Computed values

Formula & Space group & Case & Method & Remark & Mean atomic volume [Å^3/atom] & expt. \\
\hline
MgY2ScN & P4/mmm & - & vdW-DF-C09 & - & 21.0 & - \\
Mg3Sc4Cu & P4/mmm & - & HSE06 hybrid DFT & - & 21.9 & - \\
K2ZnTe2 & Ibam & - & HSE06 hybrid DFT & - & 36.2 & - \\
Mg4ZnO5 & I4/m & +1.5% biaxial strain in the (100) plane & PET-MAD-S 1.6 (machine-learned potential) & - & 9.5 & - \\
Cd3Zn3S4Se2 & P3m1 & - & PET-MAD-S 1.6 (machine-learned potential) & - & 23.5 & - \\
BaAg2Zn & R-3m & - & N12 & - & 26.0 & - \\
FeCo4Mn & P6/mmm & under uniaxial strain of -1.2% in the [0001] direction & DFT (PBEsol) & doubtful & 10.5 & - \\
CaMg2Sb2 & P-3m1 & +1% biaxial strain in the (0001) plane & PET-OMat-S (machine-learned potential) & - & 29.3 & unstrained CaMg2Sb2 (P-3m1): volume = 28.51 Å³/atom (diffraction) \\
RbCl2 & I4/mmm & - & mBEEF & - & 36.9 & - \\
RbCsZnO2 & I4mm & - & r2SCAN meta-GGA & - & 25.0 & - \\
Co2NiCu3Sn6 & R-3 & at 16 GPa & PET-OMAD-S (machine-learned potential) & - & 15.4 & - \\
Ge5SSe2Te2 & R3m & - & PET-OMAD-S (machine-learned potential) & - & 23.0 & - \\
8H-SiC & P63mc & -1.5% uniaxial strain along [1-100] & Tersoff (force field) & - & 10.3 & unstrained SiC (8-layer polytype, P63mc): volume = 10.34 Å³/atom (diffraction) \\
PbSn2Te2Se & C2 & - & PET-OMAD-S (machine-learned potential) & - & 30.2 & - \\
Cr4Ru & I4/m & +2% equibiaxial strain in (001) & DFT (PBEsol) & - & 11.9 & - \\
Sr2SnS4 & P21/m & - & PET-MAD-S 1.6 (machine-learned potential) & - & 27.0 & Sr2SnS4 (Ama2): volume = 26.61 Å³/atom (diffraction) \\
La2InCd & P4/mmm & - & SCAN+rVV10 & - & 30.2 & - \\
MgRhZnGa & F-43m & - & r2SCAN meta-GGA & - & 14.6 & - \\
PtAu5 & C2/m & at 8 GPa & PET-MAD-S 1.6 (machine-learned potential) & - & 16.4 & - \\
Mg2CdSc6Ga3 & Cmmm & - & r2SCAN meta-GGA & - & 20.5 & - \\
TaRuCo & P63/mmc & at 3 GPa & r2SCAN meta-GGA & - & 13.5 & - \\
Hf5Zn & P-62m & - & optB86b-vdW & - & 20.6 & - \\
SrMgAg5 & I-4m2 & - & PET-MAD-S 1.6 (machine-learned potential) & - & 20.7 & - \\
LiMgIrSn & F-43m & - & OFR2 & - & 16.0 & - \\